Calculations on BaBrI (F-43m) (at 8 GPa) with PBE yield a calculated Eg^dir of 3.965 eV. When BaBrI (Pnma) at ambient pressure is measured, the band gap is 5.58 eV (measured exciton peak). Calculations on Li2GaAlO4 (Pc) (+3% biaxial strain in the (001) plane) with PBEsol yield a calculated Eg^dir of 3.873 eV. Calculations on bromellite (beryllium oxide) (+0.5% biaxial strain in the (0001) plane) with PBE yield a calculated Eg^dir of 7.532 eV. Experimentally, unstrained BeO (wurtzite, P63mc) has a band gap of 10.59 eV. With HSE06@PBE, we obtain for PbCd2ZnSe4 (P3m1) (at 1.5 GPa) a calculated Eg^dir of 1.754 eV. Calculations on In3Al3Sb3PAs2 (Cm) (at 1 GPa) with PBE0 yield a calculated Eg^dir of 1.431 eV. With LDA, we obtain for cubic calcium zirconate a calculated Eg^dir of 3.533 eV. Calculations on 8H-silicon carbide (P63mc) (-1% uniaxial strain along [1-100]) with GFN1-xTB (tight binding) yield a calculated Eg^dir of 2.826 eV. Experiment gives unstrained SiC (3C, F-43m) a smallest direct gap of 6.0 eV (298 K). Calculations on In2AlP2Sb (Imm2) with PBE0 yield a calculated Eg^dir of 1.626 eV. With LDA, we obtain for HfAsI (P3m1) (+1% biaxial strain in the (0001) plane) a calculated Eg^dir of 1.716 eV. Calculations on Li6GeWS8 (P-42m) with HSE06 (remark: doubtful: the step to a band edge, which was taken from another method's bands, may not hold here) yield a calculated Eg^dir of 0.735 eV. With PBEsol, we obtain for Cs2Ag4Cl4IBr (Pm) (-2.4% uniaxial strain along [001], other dimensions held) a calculated Eg^dir of 2.056 eV. Calculations on BaPbZr2O6 (Pmm2) (+0.5% uniaxial strain along [010]) with HSE06@PBE yield a calculated Eg^dir of 5.032 eV.